Simulation summary

With DFT-PBEsol, we obtain for HfCdN2 (P3m1) a bulk modulus B of 184 GPa. With LDA (VWN), we obtain for InWBa2O6 (Fm-3m) (remark: doubtful: the average over energy may be far from the value at the Fermi level itself, and can even change the other way) a N(E) within ~0.2 eV of EF of 0.768 states/eV per atom. Calculations on cubic CuZrF6 with DFT (r2SCAN) yield a net magnetization of 0.12 μB/atom. Calculations on Ag2Se3 (Fdd2) with hybrid DFT (HSE06) yield a computed Eg^dir of 1.023 eV. With DFT (r2SCAN), we obtain for TlU2Se6 (Immm) (+2.4% biaxial strain in the (001) plane) a computed electronic band gap of 0.00 eV. Calculations on Pd7Fe (I4/mmm) with DFT-PBEsol yield a cell volume per atom of 14.3 A^3/atom. With DFT-PBEsol, we obtain for MnScGe (P-62m) a N(E) within ~0.2 eV of EF of 0.515 states/eV per atom, a spin polarization near EF of -22.09 %, a shear modulus (VRH average) of 76.86 GPa, an isotropic Young's modulus in the Voigt–Reuss–Hill (VRH) scheme of 190.5 GPa, a C11 of 230.2 GPa and a C12 of 66.35 GPa. Calculations on CoPSe (P2_1/c) (+2.4% biaxial strain in the (100) plane) with TPSS yield a computed electronic band gap of 0.00 eV. With DFT-PBEsol, we obtain for Rh3Mn2Ge (P-3m1) (at 6 GPa) a net magnetization of 1.49 μB/atom. With DFT-PBEsol, we obtain for In5AuLa (P4/mmm) a computed electronic band gap of 0.00 eV. With WC, we obtain for ZnRhCa2O6 (C2/m) a net magnetization of 0.26 μB/atom. Calculations on SnBa5S6 (C2/m) (-3% biaxial strain in the (100) plane) with DFT (r2SCAN) yield a cell volume per atom of 30.7 A^3/atom. With EAM (force field), we obtain for Cu3TaZr2 (P4/mmm) a bulk modulus B of 123 GPa. Calculations on GaAl5N5As (P1) (+1.2% biaxial strain in the (001) plane) with r2SCAN+D3(BJ)-ATM yield a cell volume per atom of 12.2 A^3/atom. When TiSe2 (hexagonal, P-3m1) is measured, the density is 5.26 g/cm³. Calculations on TiSe2 (C2/m) with hybrid DFT (HSE06) yield a density ρ of 4.503 g/cm^3, an average nearest-neighbour interatomic distance of 2.434 Å, a length of lattice vector a of 15.29 Å, a lattice constant b of 5.003 Å, a c lattice constant of 8.267 Å and a lattice parameter β (conventional cell) of 106.3 degrees. Calculations on Pd12Re (Im-3) with DFT-PBEsol (remark: without LO-TO splitting) yield a highest phonon wavenumber at q = 0 (without LO–TO splitting) of 235 cm^-1. With DFT (r2SCAN), we obtain for Ru2EuSiP (I4mm) a N(E) within ~0.2 eV of EF of 0.761 states/eV per atom, a spin polarization near EF of 52.71 % and a maximum local spin moment of 6.384 Bohr magnetons. Calculations on Zn2Cd2SeTe3 (Amm2) with DFT (r2SCAN) yield a CBM effective mass of 0.11 m₀. With DFT-PBEsol, we obtain for AlNa2H5 (P4/mmm) (+3.6% biaxial strain in the (110) plane, other dimensions held) a hole effective mass (harmonic mean over directions) of 0.966 m₀, an optical transition energy (median) of 6.465 eV, an E(ε) − E(0) of 5.688 meV per atom and a direction-averaged in-plane stress σip (positive for tension) of 2.119 GPa. With MVS, we obtain for a sheet of TaTiS2Se2 (remark: doubtful) an electron work function of 6.03 eV. With vdW-DF-cx, we obtain for V2Mg2O7 (P-1) (+3% biaxial strain in the (001) plane) a computed Eg^dir of 2.945 eV. Measurements on unstrained Bi2Se2Te (alloy, R-3m) find a band gap of 0.25 eV (ARPES at 10-80 K). With rev-vdW-DF2, we obtain for Bi2Se2Te (R3m) (+3% biaxial strain in the (0001) plane) a computed Eg^dir of 0.168 eV. Calculations on Al3Co6MoTi2 (P4/mmm) with DFT-PBEsol (remark: doubtful) yield a net magnetization of 0.13 μB/atom. Calculations on Pb2Zn2S3Te (Amm2) (on the lattice of Pb2Cd2S3Te) with HSE12 yield a computed electronic band gap of 1.58 eV. With DFT (r2SCAN), we obtain for MnCo2In3 (P4/mmm) a net magnetization of 0.93 μB/atom. With hybrid DFT (HSE06), we obtain for GaCo4 (I4/m) (-1.2% biaxial strain in the (001) plane) a computed electronic band gap of 0.00 eV. Experiment gives NdSF (P4/nmm) a refractive index of 2.04 (tetragonal, PbFCl type, least principal value, immersion). Calculations on NdSF (P4/nmm) with DFT (r2SCAN) yield a strong-absorption onset (α = 10 μm⁻¹) of 1.895 eV, a reflectivity at 589 nm of 22.11 %, an optical constant n at 589 nm of 2.582, a 589 nm extinction coefficient of 0.655, an optical constant n at 193 nm of 2.810 and a 193 nm extinction coefficient of 1.351. Calculations on U2NBiSe2 (P-4m2) with SOGGA yield a net magnetization of 0.80 μB/atom. With hybrid DFT (HSE06), we obtain for CuNiLa2 (Amm2) a N(E) within ~0.2 eV of EF of 0.732 states/eV per atom and a ⟨vF⟩ of 4.144 10⁵ m/s. Calculations on VTi3O8 (C222) (-2.25% biaxial strain in the (100) plane) with DFT (LDA) (remark: doubtful: the cells may differ in a second way, such as a distortion that only some of them made, so their differences needn't come from the stated change) yield a N(E) within ~0.4 eV of EF of 0.339 states/eV per atom, a spin polarization near EF of 72.74 % and a maximum local spin moment of 0.781 Bohr magnetons. With DFT (r2SCAN), we obtain for WVB4 (Pmmm) (+2% uniaxial strain along [100]) a cell volume per atom of 8.4 A^3/atom. With TM, we obtain for AlGa2B2N5 (Imm2) (+5.4% shear strain between [010] and [001]) a strong-absorption onset (α = 10 μm⁻¹) of 4.431 eV, a reflectivity at 589 nm of 16.84 %, an optical constant n at 589 nm of 2.392, a 589 nm extinction coefficient of 0.000, an optical constant n at 193 nm of 2.994 and a 193 nm extinction coefficient of 0.785.